CaNb2O6Sr (P4/mmm, #123) by MACE-MPA-0 (machine-learned potential) → second-order elastic constant C44 41.51 GPa, Poisson's ratio from the Hill-averaged bulk and shear moduli 0.333, polycrystalline longitudinal elastic wave velocity vl 7.318 km s⁻¹, aggregate shear-wave velocity VS 3.662 km s⁻¹, elastic-constant Debye temperature TD 515.4 K
YScAlInN4 (Cm), -2.4% uniaxial strain along [001] by DFT-r2SCAN → longest Al–neighbour distance in the first coordination sphere 2.150 Å, mean lateral strain ε_lat 0.528 %
jadeite (AlNaO6Si2), (001) biaxial strain, ε = +0.75% by DFT-r2SCAN → cell volume per atom 10.2 A^3/atom [measured: unstrained AlNaO6Si2 (C2/c): volume = 10.02 Å³/atom (83 K, diffraction)]
Hf2As2S (P-3m1) by PET-OMAD-S+D3(BJ) (machine-learned potential) (remark: doubtful: it relaxed to a cell whose proportions differ from the given one's by over 8%) → wavenumber of the lowest-lying optical phonon at the Brillouin zone centre (negative if imaginary) 49.70 1/cm
SnTe4W (P3m1, #156) by DFT (LDA) (remark: doubtful: it includes the strain energy of another functional's geometry) → E_form 0.13 eV atom⁻¹
AlGaInSb3 (P3m1, #156) by SevenNet-0 (machine-learned potential) (remark: without LO-TO splitting) → ω_max(Γ) 276 1/cm
FeGeO6PbTa (F-43m, #216) by LAK → largest local spin magnetic moment μ_spin 4.196 μB
CoNi3Pt8 (Pm-3m, #221) by LAK → net magnetic moment μ 0.84 μ_B/atom
CoNi4Si10 (Immm), +2.4% biaxial strain in the (001) plane, other dimensions held by DFT-PBEsol (remark: doubtful) → total energy per atom referenced to zero strain 16.17 meV atom⁻¹
InGa2Sb3 (I-4m2) by DFT-PBEsol (remark: doubtful) → G_VRH 21.55 GPa, E_VRH 56.25 GPa, second-order elastic constant C11 76.43 GPa, second-order elastic constant C12 30.93 GPa, second-order elastic constant C13 36.74 GPa, second-order elastic constant C33 70.99 GPa
trigonal BaSi2 (P-3m1), +3% shear strain between [11-20] and [0001] by DFT-PBE (remark: without LO-TO splitting) → ω_max(Γ) 395 1/cm [measured: BaSi2 (orthorhombic, Pnma): highest zone-centre phonon = 486 cm⁻¹ (film, Raman microscopy)]
cubic perovskite SrNbO3 (Pm-3m) by revPBE → density of states at the Fermi energy 0.240 states/eV per atom